delta-AuSn in P6$_{3}$/mmc, No. 194
functional: r2SCAN+rVV10
volume per atom: 22.6 A^3/atom
observed: volume = 22.35 Å³/atom (diffraction)

B32 NaIn
functional: r2SCAN
calculated density: 4.66 g/cm^3
formation energy with respect to competing phases: -6 meV/atom
E$_{coh}$ per atom: 1.99 eV per atom
N(E$_{F}$): 0.14 per eV per atom
observed: density = 4.7 g/cm³ (B32)

Hg$_{2}$Cd$_{2}$ZnTe$_{5}$ in Cm, No. 8, neutral Hg vacancy, in the mercury-rich limit
functional: r2SCAN+rVV10
energy of formation: 1.44 eV

ReFe15Pt40 in P1
functional: r2SCAN
calculated density: 17.82 g/cm^3
formation energy with respect to competing phases: 81 meV/atom
E$_{coh}$ per atom: 5.66 eV per atom
N(E$_{F}$): 0.66 per eV per atom